Formula	Space group	System	Functional	Mean atomic volume [Å3/atom]	lab value
Ni4RuTa3Te4	P2/m, monoclinic	-	r2SCAN+rVV10	19.1	-
β-Sn	I41/amd	-	r2SCAN+rVV10	27.1	volume = 27.05 Å³/atom (diffraction)
NiAlSb	P21/m, monoclinic	-	r2SCAN+rVV10	18.3	-
LuMnSiO5	C2/c, monoclinic	-	r2SCAN	11.1	-
Mg2MnH6	Fm-3m, cubic	-	r2SCAN	7.6	-
Ca3Se4	P-3m1, trigonal	-	r2SCAN	27.8	-
MnPtAl2	P4/mmm, tetragonal	-	r2SCAN	14.0	-
Zn3O2S	Cmc21, orthorhombic	-	r2SCAN+rVV10	13.8	-
α-NbO2	I41/a	no spin	r2SCAN+rVV10	11.7	NbO2 (I41/a): volume = 11.68 Å³/atom (diffraction)
FeIn2AlO6	Pmmn, orthorhombic	-	r2SCAN+U	11.3	-
Y2Zr4O11	Cm, monoclinic	-	r2SCAN	12.2	-
Mg3SbP	R3m	-	r2SCAN+rVV10	25.3	-